formula & symmetry & case & theory & remark & result & lab value \\
\hline
kyawthuite (bismuth antimonate) & - & - & r²SCAN+rVV10 & - & V/N 12.9 Å^3/atom & volume = 12.86 Å³/atom (293 K, diffraction) \\
Sr2Fe2OSe2F2 & I4/mmm & interstitial Cl & r²SCAN & with one F atom pushed out of its site & V(host + one Cl atom) − V(host) 33.4 Å³ & - \\
Y2Cu2Ag & Cmmm & - & r²SCAN+rVV10 & - & G-modulus 23 GPa; Young's modulus (Y) 63 GPa & - \\
Cd$_{15}$Be$_{8}$PdO$_{24}$ & P1, #1 & - & r²SCAN & - & G-modulus 43 GPa; Young's modulus (Y) 116 GPa & - \\
LaNb$_{2}$Ge$_{2}$ & I4/mmm, #139 & (1 1 6) face & r²SCAN & - & surface energy γ 1.64 J/m^2 & - \\
LaNi4Zn8 & I4/mmm & (101) surface, no spin & r²SCAN & - & surface energy γ 1.32 J/m^2 & - \\
KCu$_{2}$Se$_{2}$ & I4/mmm, #139 & - & r²SCAN+rVV10 & - & heat of formation -0.64 eV atom⁻¹ & - \\
In2TeS2 & Cmc21 & - & HSE & - & calculated band gap E$_{g}$ 1.74 eV & - \\
MgTi35 & P-6m2 & - & r²SCAN & - & bulk elastic modulus 114 GPa & - \\
beryllium diphosphide & C2/c, #15 & - & r²SCAN+rVV10 & - & energy of the next band above the CBM at the same k-point, relative to the CBM 0.79 eV; smallest separation ΔE$_{min}$ to the next band for near-edge hole states 0.00 eV; lowest hole effective mass in any crystal direction 0.36 m₀; effective hole mass m$_{h}$* along the direction of largest mass 0.43 m₀; splitting between the spin-up and spin-down valence band maxima 0.00 eV; vertical energy spacing from the valence band edge to the next band below 0.00 eV & - \\
Sr$_{4}$LaSe$_{5}$ & I4/mmm, #139 & - & r²SCAN & - & V/N 30.2 Å^3/atom & - \\
Pb$_{4}$SnTe$_{5}$ & R$\bar{3}$m, #166 & (10$\bar{1}$4) face & r²SCAN+rVV10 & - & surface energy γ 0.41 J/m^2 & - \\
CoIr & P-6m2 & - & r²SCAN & - & D$_{calc}$ 16.17 g/cm3; formation energy ΔE$_{cp}$ relative to the most competing phases 11 meV atom⁻¹; cohesion energy 5.91 eV atom⁻¹; electronic density of states at the Fermi level N(E$_{F}$) 0.72 per eV per atom & - \\
LaRhS3 & Pnma & - & r²SCAN & - & G-modulus 46 GPa; Young's modulus (Y) 120 GPa & - \\
Au$_{2}$ZrAl & Fm$\bar{3}$m, #225 & - & r²SCAN & - & D$_{calc}$ 11.77 g/cm3; formation energy ΔE$_{cp}$ relative to the most competing phases 32 meV atom⁻¹; electronic density of states at the Fermi level N(E$_{F}$) 0.29 per eV per atom & - \\
Ti$_{5}$O & C2/c, #15 & (1 1 $\bar{2}$) face & r²SCAN & - & surface energy γ 2.24 J/m^2 & - \\
LiBiSi$_{2}$O$_{6}$ & C2/c, #15 & (1 0 0) face & r²SCAN & - & surface energy γ 0.61 J/m^2 & - \\
trizirconium tetranitride & C2/m, #12 & - & r²SCAN & - & V/N 12.3 Å^3/atom & Zr3N4 (I-43d): volume = 10.94 Å³/atom (diffraction) \\
wurtzite-derived Zn$_{3}$WN$_{4}$ & - & - & r²SCAN & - & magnetic moment 0.00 Bohr magnetons per atom & - \\
BaAg$_{2}$SiTe$_{4}$ & I222, #23 & - & r²SCAN+rVV10 & - & heat of formation -0.61 eV atom⁻¹ & - \\
AlZr3N2 & P63/mmc & - & r²SCAN & - & elongation of the crystal's equilibrium form 1.32; flatness of the minimum-surface-energy crystal shape 1; dominant facet family's share of the equilibrium crystal shape (ECS) area 47 %; weighted surface energy of the Wulff shape 1.827 J/m^2; E$_{f}$ of a 5 nm nanoparticle -1.225 eV atom⁻¹; Wulff shape sphericity Ψ 0.93 & - \\
bismuth selenide chloride & Pnma, #62 & $\mathrm{H_{i}}$ & the study of a defect (r²SCAN+rVV10, against HSE06's band edges) & - & formation energy of the defect with the Fermi level at mid-gap, under growth conditions that favour it 0.97 eV & - \\
Zr2NbSi2 & P4/mbm & (001) surface, slab: large & the study of adsorption in BEEF-vdW (on RPBE's structures) & - & BEEF-vdW ensemble uncertainty in the H adsorption energy 0.10 eV & - \\
Li2ZnSnS4 & Pc & - & the study of doping limits (r²SCAN+rVV10, against HSE06's band edges) & - & E$_{CBM}$ − E$_{pin}$ for n-type doping 1.04 eV; p-type pinning energy relative to the VBM 0.96 eV; larger of the n-type and p-type doping limits 1.04 eV & - \\
Ag$_{3}$Ni$_{3}$TeO$_{8}$ & C2/m, #12 & - & r²SCAN & - & bulk elastic modulus 116 GPa & - \\
Mn$_{3}$GaC & Pm$\bar{3}$m, #221 & (1 0 0) face & r²SCAN & on the MnGa side of (100), N next to Mn, H to Ga & r2SCAN activation energy for dissociation of adsorbed NH$_{3}$ 1.50 eV; dissociative adsorption barrier of gas-phase NH$_{3}$ (r2SCAN) 0.33 eV; r2SCAN saddle-point energy for NH$_{3}$ dissociation 0.326 eV & - \\
NaPb$_{2}$IO$_{6}$ & P2$_{1}$/c, #14 & (1 0 $\bar{1}$) face & band alignment in G0W0 (on r²SCAN's bands) & - & quasiparticle ionisation energy (IE) from G_0W_0 7.09 eV; EA (G0W0) 2.19 eV & - \\
Sc4Sb3Te & P63/mmc & - & r²SCAN+rVV10 & - & V/N 25.2 Å^3/atom & - \\
Ti4VSiSb2 & I4/mcm & - & r²SCAN & - & V/N 16.9 Å^3/atom & - \\
CdZnTe$_{2}$ & C2/m, #12 & - & r²SCAN & - & magnetic moment 0.00 Bohr magnetons per atom & - \\
SmMoO$_{4}$Br & C2/m, #12 & - & r²SCAN+rVV10 & - & V/N 18.4 Å^3/atom & - \\
Sr$_{3}$Ga$_{2}$O$_{6}$ & R$\bar{3}$m, #166 & (01$\bar{1}$2) face & r²SCAN & perhaps lowered by a distortion & surface energy γ 1.01 J/m^2 & - \\